Q: What does optB88-vdW give for alpha-Fe2SiO4?
A: The energy of formation is -1.9 eV per atom.
Experimentally, it has a formation enthalpy of -1480 kJ/mol (orthorhombic).

Task: estimate the r²SCAN+D4, Reuss's bound, as under hydrostatic pressure result for K2Mg(CO3)2 (R-3m).
Answer: bulk modulus 57 GPa
Experimentally, K2Mg(CO3)2 (R-3m) has a bulk modulus of 57 GPa (single crystal, synchrotron single-crystal XRD in a diamond-anvil cell).